DFT results

Task: estimate the PET-OMat-S (machine-learned potential) result for magnesium cadmium mercury telluride (MgCd2HgTe4) (R3m, #160).
Answer: mean atomic volume 36.0 Å³/atom

Task: estimate the PET-OMat-S (machine-learned potential) result for antifluorite magnesium germanide.
Answer: mean atomic volume 22.0 Å³/atom

Q: What does DFT (r2SCAN) give for MgLaNiAl intermetallic (Cmc21, #36)?
A: The mean atomic volume is 20.4 Å³/atom.

Q: What does DFT (r2SCAN) give for Pb4Cs4I7Cl5 (Pm, #6)?
A: The mean atomic volume is 42.4 Å³/atom.

Q: What does SevenNet-l3i5 (machine-learned potential) give for ZrPtNi3Pd (R3m)?
A: The mean atomic volume is 14.1 Å³/atom.

Task: estimate the MACE-MPA-0 (machine-learned potential) result for HfSc2Pt2Ag3 intermetallic (Amm2, #38).
Answer: mean atomic volume 19.4 Å³/atom

Task: estimate the HSE06+D3 result for InGaSeTe (P3m1).
Answer: mean atomic volume 30.5 Å³/atom

Q: What does DFT (PBEsol) give for Sc4PAsBi2 (Imma, #74)?
A: The mean atomic volume is 22.5 Å³/atom.

Task: estimate the BEEF-vdW result for InGeGaTe3 (Fmm2).
Answer: mean atomic volume 30.3 Å³/atom

Task: estimate the DFT (r2SCAN) result for Pb5STeSe3 (Imm2).
Answer: mean atomic volume 30.0 Å³/atom

Q: What does r²SCAN+SOC give for scandium carbide (Sc3C) (Immm, #71)?
A: The mean atomic volume is 19.6 Å³/atom.

Q: What does MACE-MPA-0 (machine-learned potential) give for Co2PtSi2 (P4/mbm)?
A: The mean atomic volume is 11.9 Å³/atom.

Q: What does OFR2 give for Ni3Pd3GeSi2 (P-62m, #189)?
A: The mean atomic volume is 12.7 Å³/atom.

Q: What does DFT (PBEsol) give for CsRbPdSe2 (Imm2)?
A: The mean atomic volume is 30.0 Å³/atom.

Task: estimate the SevenNet-0 (machine-learned potential) result for orthorhombic ruthenium diboride.
Answer: mean atomic volume 9.0 Å³/atom
Experimentally, it has a volume of 8.97 Å³/atom (diffraction).

Task: estimate the DFT (PBEsol) result for Ni8B3C (P422).
Answer: mean atomic volume 8.4 Å³/atom